VMoN$_{2}$ in No. 187 by TM -> cell volume per atom 9 Å³/atom
Pt7Ni in Fm-3m, -3% uniaxial strain along [111] by optB86b-vdW -> net spin moment 0.2 μB per atom
Lu2TeS in R-3m by PET-OMat-S (machine-learned potential) -> cell volume per atom 23 Å³/atom
Co$_{6}$Pd$_{5}$Ni in No. 71 by EAM (force field) (remark: doubtful: it relaxed to a cell whose proportions differ from the given one's by over 8%) -> cell volume per atom 13 Å³/atom
ordered Hf$_{0.6}$Ti$_{0.4}$Se$_{1.4}$Te$_{0.6}$ in No. 156 by r²SCAN+rVV10 -> electronic density of states near the Fermi level (within about 0.4 eV) 0.301 states/eV per atom
beta-arsenic telluride in No. 166 by LDA -> cell volume per atom 26 Å³/atom [experimental value: As2Te3 (C2/m): volume 28.25 Å³/atom (diffraction)]
KInAs in No. 12 by HSE06 (remark: doubtful) -> CBM effective mass 0.19 m0
SrSbVO$_{5}$ in No. 2, (100) biaxial strain, ε = -1% by PBEsol -> harmonic average of the effective mass of holes over crystal directions 1.626 m0, E(ε) − E(0) 0.990 meV per atom, direction-averaged in-plane stress σ$_{ip}$ (positive for tension) -0.807 GPa
BeZrIrAl in No. 131 by PET-OMat-S (machine-learned potential) -> cell volume per atom 15 Å³/atom
B$_{5}$N$_{3}$PAs in No. 44 by MVS -> CBM effective mass 0.32 m0
Li2ReSe3 in R-3c by MACE-MPA-0 (machine-learned potential) -> formation energy from the elements -0.5 eV atom⁻¹
ordered Hf$_{0.5}$Zr$_{0.5}$WSi in No. 38 by PBEsol -> electronic density of states near the Fermi level (within about 0.2 eV) 0.554 states/eV per atom